First-principles data

rhombohedral TiNbMoB₆ in R3m by r2SCAN meta-GGA => ΔE_f -0.76 eV atom⁻¹
hexagonal Lu₄C₂PI in P6̄m2 by r2SCAN+rVV10 => ΔE_f -1.04 eV atom⁻¹
orthorhombic Nd₂RhGe₆ in Amm2 by r2SCAN meta-GGA => ΔE_f -0.57 eV atom⁻¹
hexagonal BaZnGeO₄ (barium zinc germanate) in P6₃ by r2SCAN+rVV10 => ΔE_f -2.30 eV atom⁻¹
rhombohedral Li₂BaTh₃Ge₄ in R3̄m by r2SCAN meta-GGA => ΔE_f -0.73 eV atom⁻¹
NaCl-type cerium nitride by r2SCAN meta-GGA => ΔE_f -1.70 eV atom⁻¹ [observed: formation enthalpy -326.6 kJ/mol, or -1.692 eV/atom (298 K)]
tetragonal CsIr₂Sn₂ in I4/mmm by r2SCAN meta-GGA => ΔE_f -0.14 eV atom⁻¹
Hf3GeN in Cmcm by r2SCAN meta-GGA => ΔE_f -1.22 eV atom⁻¹
Tl2Cu9Se6 in P21/m by r2SCAN meta-GGA => ΔE_f -0.23 eV atom⁻¹
trigonal Co₃BeGa₂ in P3̄m1 by DFT (PBE) => ΔE_f -0.26 eV atom⁻¹
monoclinic Na₂CO₃ (sodium carbonate) in C2/m by r2SCAN+rVV10 => ΔE_f -1.91 eV atom⁻¹ [observed: formation enthalpy -1130.7 kJ/mol (298.15 K)]
C15 ScIr₂ by r2SCAN meta-GGA => ΔE_f -0.81 eV atom⁻¹ [observed: formation enthalpy -199 kJ/mol, or -0.687 eV per atom (by direct synthesis calorimetry)]
trigonal Cs₃Li₂Y₅O₁₀ in P3m1 by r2SCAN meta-GGA => ΔE_f -2.96 eV atom⁻¹
rhombohedral KLa₅H₅S₄ in R3m by r2SCAN meta-GGA => ΔE_f -1.55 eV atom⁻¹
rutile TiO2 in P42/mnm by HSE06 hybrid DFT => ΔE_f -3.18 eV atom⁻¹ [observed: formation enthalpy -945 kJ/mol (rutile, 298 K)]
tetragonal LiCr₄Ga₈ in I4/mmm by r2SCAN meta-GGA => ΔE_f -0.12 eV atom⁻¹
AgPb7I16 in C2/m by rev-vdW-DF2 => ΔE_f -0.55 eV atom⁻¹
trigonal Na₂PbF₆ (sodium hexafluoroplumbate) in P3̄1m by r2SCAN+rVV10 => ΔE_f -2.60 eV atom⁻¹
tetragonal Rh₂Ir₂Pd in I4/mmm by r2SCAN meta-GGA => ΔE_f 0.02 eV atom⁻¹
hexagonal BiRh₂Te₂ in P6₃/mmc by r2SCAN meta-GGA => ΔE_f -0.32 eV atom⁻¹
trigonal Ti₄VSn₃ in P3̄1m by r2SCAN meta-GGA => ΔE_f -0.34 eV atom⁻¹
trigonal EuBe₂As₂ in P3̄m1 by r2SCAN+rVV10 => ΔE_f -0.77 eV atom⁻¹
C15b ZrNi₅ by r2SCAN meta-GGA => ΔE_f -0.30 eV atom⁻¹ [observed: formation enthalpy -209.9 kJ/mol (powder, calorimetry)]
orthorhombic BaNb₂O₆ (barium metaniobate) in Pbam by r2SCAN+rVV10 => ΔE_f -3.17 eV atom⁻¹